When LuSF in P4/nmm is calculated with r2SCAN meta-GGA, the bulk modulus is 122 GPa.
We ran r2SCAN meta-GGA on AcTaO4 in C2/c and found that its bulk modulus is 104 GPa.
Experimentally, Li2O2 (P63/mmc) has a bulk modulus of 94.77 GPa (powder, synchrotron XRD in a diamond anvil cell to 57 GPa). We ran r2SCAN meta-GGA on hexagonal Li2O2 in P6_3/mmc and found that its bulk modulus is 81 GPa.
When CaTi3N4 in R-3m is calculated with r2SCAN meta-GGA, the bulk modulus is 239 GPa.